SrZnOTe in P63mc, carriers: holes
functional: a thermal average over PBEsol's bands (fitted to HSE06's, with spin-orbit coupling)
holes' conductivity mass on HSE06's bands: 0.350 mₑ

Ho4Sb3 in #139, (114) slab
functional: GGA-PBEsol
surface energy: 0.92 J/m2

SnTa2MoTeSe2S3 in #2
functional: HSE06
calculated least direct gap: 0.94 eV

Mg3MoN4 in #215
functional: r²SCAN
volume: 12.8 Å³/atom

KNbO2 in #194
functional: HSE06
calculated least direct gap: 2.27 eV

Li2HgGeTe4 in #121, temperature: 300
functional: Boltzmann equation in PET-MAD, on a structure that the potential relaxed and DFT didn't
share of the lattice thermal conductivity that is tunnelling between modes at 300 K by the Boltzmann equation in a learned potential: 2.13 %
share of the heat-carrying phonons' scattering that is by four-phonon collisions at 300 K by the Boltzmann equation in a learned potential: 17.8 %
free path beyond which half of the heat is carried at 300 K by the Boltzmann equation in a learned potential: 79.1 nm
lattice thermal conductivity along a at 300 K by the Boltzmann equation in a learned potential: 2.43 W/(m K)
lattice thermal conductivity along b at 300 K by the Boltzmann equation in a learned potential: 2.43 W/(m K)
lattice thermal conductivity along c at 300 K by the Boltzmann equation in a learned potential: 1.82 W/(m K)

Mg6GaO8 in #225
functional: r²SCAN
net moment: 0.07 μB/atom

Pr2O2Se in #164, temperature: 300
functional: r2SCAN+rVV10
lattice thermal conductivity along c at 300 K by the Boltzmann equation in r2SCAN: 11.63 W/(m K)

Pd7Zn8 in #71, spin-orbit: if heavy
functional: r²SCAN
resistivity at 300 K of a square wire 8 nm wide in r2SCAN, with any correction for spin-orbit coupling: 13.4 μΩ cm

Zn8Bi3Sb13 in #1, temperature: 300
functional: r2SCAN+rVV10
lattice thermal conductivity in its best direction at 300 K by the Boltzmann equation in r2SCAN: 4.76 W/(m K)
mean lattice thermal conductivity with one isotope of each element at 300 K by the Boltzmann equation in r2SCAN: 4.36 W/(m K)
share of the heat-carrying phonons' scattering that is by four-phonon collisions at 300 K by the Boltzmann equation in r2SCAN: 9.6 %
free path beyond which half of the heat is carried at 300 K by the Boltzmann equation in r2SCAN: 201.1 nm
lattice thermal conductivity along a at 300 K by the Boltzmann equation in r2SCAN: 4.64 W/(m K)
lattice thermal conductivity along b at 300 K by the Boltzmann equation in r2SCAN: 4.74 W/(m K)

MgAl2SiN4 in #36
functional: r2SCAN+rVV10
energy of formation: -1.51 eV/atom

BaIr4B4 in P42/n
functional: r2SCAN, with independent particles
film's extinction coefficient k at 193 nm: 1.70
film's refractive index n at 193 nm: 1.97
thickness for an optical density of 3 at 193 nm: 62 nm

NdMnB4 in #55
functional: r²SCAN
remark: 4f moments left out
largest atomic moment: 2.55 μB
magnetisation: 0.00 T
size of the spin polarisation at Fermi level: 0.00 %
lead of parallel spins over the best other order: -34 meV per magnetic atom

ScAl5N5 in #156
functional: r2SCAN, for the best-conducting or the mean polarisation
remark: above a zero of ε1 at 1.20 eV that is too damped to count
energy of the lowest plasmon for the best-conducting or the mean polarisation: 20.87 eV

IrPS in P213
functional: r2SCAN+rVV10
density: 9.38 g/cm³
energy above competing phases: 14 meV/atom
cohesive energy: 5.62 eV/atom
measured: IrPS (pyrite type): density = 9.4 g/cm³ (298 K, X-ray density)

Mg3Ga2SiO8 in P4332
functional: HSE06
calculated band gap: 5.36 eV

KGeB6 in Cmce
functional: r²SCAN
energy of formation: 0.10 eV/atom

Be12SiB6 in #8
functional: GGA-PBEsol
net moment: 0.00 μB/atom

layered LiCoO2 in #166
functional: r2SCAN+U+rVV10
volume: 7.9 Å³/atom
measured: volume = 8.04 Å³/atom (298 K, diffraction)

Mg2AsP in P212121
functional: r²SCAN
net moment: 0.00 μB/atom

Fe2Cr2As2O9 in #55
functional: r2SCAN+U
energy of formation: -1.81 eV/atom

Pt2HfO6 in #65
functional: r²SCAN
volume: 11.5 Å³/atom

Cu3HfTa3O11 in #9, temperature: 300
functional: Boltzmann equation in r2SCAN+U
mean lattice thermal conductivity in r2SCAN+U at 300 K: 1.53 W/(m K)
lattice thermal conductivity in its worst direction at 300 K by the Boltzmann equation in r2SCAN+U: 1.31 W/(m K)
ratio of the best direction's lattice thermal conductivity to the worst's at 300 K by the Boltzmann equation in r2SCAN+U: 1.35
mean width of the phonons, as a share of their frequency, in r2SCAN+U at 300 K: 4.8 %
share of the lattice thermal conductivity that is tunnelling between modes at 300 K by the Boltzmann equation in r2SCAN+U: 42.62 %

ScPd2Sb in #225
functional: r2SCAN+rVV10
net moment: 0.00 μB/atom